Simulation summary

NOTa (C2/m) by GGA-PBE → cell parameter a 13.17 Å, lattice constant b 3.891 Å, unit cell dimension c 6.759 Å, calculated density 8.491 g cm⁻³, mean nearest-neighbour distance 1.958 Å, lattice parameter β (conventional cell) 107.6 ° [measured: a = 12.931, b = 3.874, c = 6.698 Å (powder X-ray diffraction, on the paper's own axes)]
MoSeTe (P-6m2), ε_biax = -3% in the (0001) plane by rVV10 → wavenumber of the lowest-lying optical phonon at the Brillouin zone centre (negative if imaginary) 23.98 1/cm
Sb2Se3 (Pnma), +2% uniaxial strain along [010] by PBE+D3(BJ) → largest Se–ligand distance in the first coordination shell 2.802 Å, mean ε_trans -0.677 %
CNTi2 (R-3m), uniaxial strain ∥ [1-100]: -2.4% by PET-OMat-S (machine-learned potential) → E_strain 7.902 meV/atom, σ (uniaxial, tension positive) -10.68 GPa